Formula & Space group & Case & observed & Theory & Remark & Result \\
\hline
Ba2RuInO6 & Fm-3m & - & - & DFT (PBEsol) & not the ground state & highest spin magnetic moment among all atomic sites 1.617 μ_B \\
Zr$_3$Co$_2$Au & P4/mmm & - & - & DFT (PBEsol) & doubtful: the k-mesh, or the interpolation on it, may be too coarse & highest spin magnetic moment among all atomic sites 0.000 μ_B \\
CsTmS$_2$ & R$\bar{3}$m & - & - & DFT (PBEsol) & - & highest spin magnetic moment among all atomic sites 1.645 μ_B \\
scheelite-type CaMoO4 & I41/a & Zr substituting for Ca, 1 in 4 & - & hybrid DFT (HSE06) & doubtful: the result may have an error that comes from the set-up or the analysis & highest spin magnetic moment among all atomic sites 0.500 μ_B \\
Gd$_7$O$_{12}$ & R$\bar{3}$ & - & - & DFT (r2SCAN) & - & highest spin magnetic moment among all atomic sites 6.881 μ_B \\
Cs7Fe4F15 & P21/c & - & - & DFT (PBEsol) & - & highest spin magnetic moment among all atomic sites 3.492 μ_B \\
orthorhombic La$_2$CoO$_4$ & - & - & ordered moment 2.9 μB (for Co) & hybrid DFT (HSE06) & - & highest spin magnetic moment among all atomic sites 2.687 μ_B \\
layered LiRhO$_2$ & - & neutral Rh vacancy (V$_\text{Rh}$), supercell of 28 atoms & - & Hartree-Fock & doubtful: the run may have ended in a false, metastable or unconverged electronic or spin state & highest spin magnetic moment among all atomic sites 0.511 μ_B \\
rhombohedral holmium oxyfluoride(0001) & - & d$_{slab}$ = 6.3 Å & - & TASK & - & highest spin magnetic moment among all atomic sites 3.876 μ_B \\
EuSeO$_3$Cl & Pnma & - & - & hybrid DFT (HSE06) & - & highest spin magnetic moment among all atomic sites 5.942 μ_B \\
Ba$_2$PoMnO$_6$(110) & Fm$\bar{3}$m & d$_{slab}$ = 5.8 Å & - & HSE12 & not the ground state & highest spin magnetic moment among all atomic sites 2.635 μ_B \\
Cl6HoNa3 (010) surface & P2_1/c & 7.2-Å-thick slab & - & PBEsol+SOC & - & highest spin magnetic moment among all atomic sites 3.688 μ_B; maximum absolute local orbital moment 3.330 μ_B \\
Ta$_2$VO$_6$(010) & C2/m & d$_{slab}$ = 3.7 Å & - & r²SCAN+rVV10 & - & highest spin magnetic moment among all atomic sites 2.207 μ_B \\
Tl$_4$Cr$_2$F$_2$ICl$_5$ & C2/m & - & - & hybrid DFT (HSE06) & - & highest spin magnetic moment among all atomic sites 3.283 μ_B \\
U$_2$CrN$_3$ & Immm & - & - & hybrid DFT (HSE06) & doubtful & highest spin magnetic moment among all atomic sites 2.477 μ_B \\
orthorhombic barium vanadium sulfide(010) & - & d$_{slab}$ = 5.7 Å & - & DFT (r2SCAN) & doubtful: this method may have relaxed the cell to another structure than the given one & highest spin magnetic moment among all atomic sites 0.988 μ_B \\
chromium sulfide chloride & P3m1 & ultrathin sheet, number of layers: 3 & - & hybrid DFT (HSE06) & - & highest spin magnetic moment among all atomic sites 3.018 μ_B \\
BaCa3Ru4O12 & Pm & - & - & DFT (PBEsol) & doubtful & highest spin magnetic moment among all atomic sites 1.121 μ_B \\
Cs$_4$IrS$_3$O & P1 & - & - & hybrid DFT (HSE06) & not the ground state & highest spin magnetic moment among all atomic sites 1.216 μ_B \\
KUO3 & Pm-3m & - & ordered moment 0.2 μB (for U, low-temperature neutron powder diffraction) & hybrid DFT (HSE06) & - & highest spin magnetic moment among all atomic sites 1.067 μ_B \\
CsRbHgSn & Amm2 & neutral Cs vacancy (V$_\text{Cs}$), supercell of 32 atoms & - & r²SCAN50 & - & highest spin magnetic moment among all atomic sites 0.254 μ_B \\
SrVZnF$_6$(11$\bar{2}$0) & P312 & d$_{slab}$ = 10.8 Å & - & hybrid DFT (HSE06) & - & highest spin magnetic moment among all atomic sites 2.442 μ_B \\
Mn$_2$ZrWO$_8$(010) & Cmmm & d$_{slab}$ = 10.5 Å & - & hybrid DFT (HSE06) & not the ground state & highest spin magnetic moment among all atomic sites 3.536 μ_B \\
Ba2La2ZnW2O12 & R-3 & neutral W interstitial, 38-atom cell & - & DFT (r2SCAN) & doubtful & highest spin magnetic moment among all atomic sites 1.129 μ_B \\